We ran vdW-DF-cx on Nb$_{3}$Ir (Pm$\bar{3}$n) and found that its net magnetization is 0.00 μ_B/atom.

We ran r2SCAN+U on perovskite potassium copper trifluoride (I4/mcm) (remark: the highest of several in any direction; with HSE06's ε∞) and found that its ω$_{LO}$(Γ) is 558 cm^-1.

When Ni$_{2}$Mo$_{3}$O$_{8}$ (P6$_{3}$mc) is calculated with PBE+D3 (remark: D3 may have made this false), the m$_{spin}$(Ni) is 1.47 μB. Experiment gives it an ordered moment of 1.1 μB (hexagonal, polar honeycomb M2Mo3O8 type, single crystal, for Ni, 2 K, single-crystal neutron diffraction).

When orthorhombic iron disilicide is calculated with DFT-HSE06, the formation enthalpy is -0.07 eV/atom. In the lab, FeSi2 (Cmce) shows a formation enthalpy of -19.4 kcal/mol (β-lebeauite, 298 K).

When CsInCl3 (I4/m) (on the r2SCAN+rVV10 structure) is calculated with LAK, the calculated bandgap is 2.29 eV. Measurements on it find an optical gap of 3.0 eV (charge-ordered distorted double perovskite, 300 K, optical absorbance).

We ran DFT-r2SCAN on β-potassium chromate(VI) (remark: of the electrons alone, at long wavelengths) and found that its birefringence is 0.0180.

We ran HSE06+D3 on yttrium monoaluminate perovskite and found that its high-frequency dielectric constant is 3.71. In experiments on it, the electronic permittivity is 3.677 (orthorhombic distorted perovskite (Pbnm), single crystal, along a, 300 K, spectroscopic ellipsometry).

We ran r2SCAN+D3 on Pb$_{4}$Ga$_{4}$GeS$_{12}$ (P$\bar{4}$2$_{1}$c) and found that its formation enthalpy is -0.74 eV/atom.